Simulation summary

vdW-DF3-opt2 run on Hf₃TaSiGe (C2) finished: D(E) averaged from about 0.4 eV below to about 0.4 eV above EF = 0.420 states/eV per atom
GLLB-SC run on InGa5Al2As8 (C2) finished: directionally averaged hole effective mass (harmonic mean) = 0.150 m_e
r2SCAN+rVV10 run on Sn₂ZrS₄Te₂ (P-3m1) finished: D(E) averaged from about 0.2 eV below to about 0.2 eV above EF = 0.252 states/eV per atom
DFT-PBEsol run on CaZn2Ga (R-3m), on the lattice of CaCu2Ga finished: Debye temperature ΘD from the average sound velocity = 289.7 K
PET-OMat-S (machine-learned potential) run on MnSnPAs (I212121) (remark: not the ground state; doubtful: it relaxed to a cell whose proportions differ from the given one's by over 8%) finished: bulk elastic modulus = 57 GPa
DFT-r2SCAN run on Ca3Hf2S7 (I4/mmm) finished: directionally averaged hole effective mass (harmonic mean) = 0.668 m_e
HSE06+D3(BJ) run on Cu2Te (P4/nmm) finished: volume = 16.4 A^3/atom
r2SCAN+D4 run on Lu₂O₂S (P-3m1) finished: calculated minimum direct energy gap = 3.636 eV [measured: optical gap = 4.48 eV (at an unstated temperature, by diffuse reflectance, on a powder)]
DFT-PBEsol run on BaScRhO₆ (P-31c), -3% (0001) biaxial strain finished: D(E) averaged from about 0.4 eV below to about 0.4 eV above EF = 0.701 states/eV per atom, DOS spin polarization near EF = 10.47 %, maximum spin magnetic moment on a single atom = 0.384 μB
DFT-HSE06 run on Mg3Hg4Se7 (R3m), R3m order with 14% unlike pairs finished: volume = 28.2 A^3/atom
HSE06+D3 run on In7GaTe3Se5 (P3m1), -1.5% biaxial strain in the (0001) plane finished: volume = 31.2 A^3/atom
DFT-r2SCAN run on TlPbI₂Br (Pmmm) finished: unit-cell parameter a = 4.418 Å, b lattice parameter = 5.748 Å, cell parameter along the c axis = 8.484 Å, mass per unit volume = 5.744 g/cm^3, average nearest-neighbor distance = 3.264 Å, min. Br–1NN distance = 2.874 Å